DFT results

Task: estimate the PET-OMat-S (machine-learned potential) result for Ge₈Si₇C (space group No. 8).
Answer: volume 20.4 Å³ per atom

Q: What does r2SCAN give for Si₇Ge₃Sn₄ (space group No. 44) (ε_[010] = +1%, uniaxial)?
A: The longest distance from Ge to its first shell of neighbours is 2.605 Å and the mean transverse strain is -0.231 %.

Task: estimate the HSE06@PBE result for a freestanding sheet of silver indium iodide (AgInI₂) (uniaxial ε = -0.8% along the shortest lattice translation).
Answer: ionization potential 5.91 eV

Q: What does PBE give for erbium chromium carbide (ErCrC₄) (space group No. 55)?
A: The volume is 10.3 Å³ per atom.

Task: estimate the PBE result for In2Ga2SeTe3 (space group Fmm2) (remark: doubtful).
Answer: lowest optical phonon at the zone centre (negative if imaginary) -61.72 cm⁻¹

Task: estimate the rev-vdW-DF2 result for ScBN2 (space group Cm) (on the lattice of AlBN2).
Answer: mean distance to the nearest neighbour 1.670 Å and mean distance from the Sc site to its first shell of neighbours 2.137 Å

Q: What does PET-MAD-S 1.6 (machine-learned potential) give for cadmium zinc selenide (CdZnSe₂) (space group No. 156)?
A: The energy of formation is -0.79 eV per atom.

Q: What does MACE-MPA-0 (machine-learned potential) give for Bi₂Ba₈AsP (space group No. 38)?
A: The energy of formation is -0.75 eV per atom.

Q: What does GFN1-xTB (tight binding) give for wurtzite boron arsenide (space group No. 186)?
A: The mean electron mass is 0.51 electron masses.

Q: What does r2SCAN give for Cu (copper)?
A: The density of states within about 0.2 eV of the Fermi level is 0.283 states/eV per atom, the mean Fermi velocity is 11.53 10⁵ m/s, the shear modulus (Hill average) is 57.46 GPa, the Young's modulus (Hill average) is 154.3 GPa, the elastic constant C11 is 201.6 GPa and the elastic constant C12 is 145.2 GPa.
When it is measured, the shear modulus is 46 GPa (99.90% pure), the Young's modulus is 130 GPa (fcc, 298 K), the C11 is 176 GPa (fcc) and the C12 is 121.4 GPa (A1, single crystal, 298 K, adiabatic).

Q: What does PBEsol give for 8H-ZnS (space group P63mc)?
A: The volume is 19.2 Å³ per atom.
In experiments on it, the volume is 19.71 Å³/atom (8-layer polytype, diffraction).

Q: What does r2SCAN give for FeAgS₂O₈ (space group No. 12)?
A: The largest spin moment on one atom is 4.190 μB.

Q: What does revPBE+D3(BJ) give for AuIn intermetallic (space group No. 123) (ε_[001] = +2%, uniaxial) (remark: doubtful)?
A: The mean Fermi velocity is 12.27 10⁵ m/s.

Task: estimate the PBEsol result for B2 AuZn (space group Pm-3m) (at 8 GPa).
Answer: volume 14.6 Å³ per atom
As measured, AuZn (Pm-3m) at ambient pressure has a volume of 16.23 Å³/atom (diffraction).

Task: estimate the r2SCAN result for Hf₂N₂O (space group No. 11).
Answer: shortest distance from Hf to another atom 1.988 Å

Q: What does PBE give for calcium strontium titanium oxide (CaSrTi₂O₆) (space group No. 99)?
A: The volume is 12.2 Å³ per atom.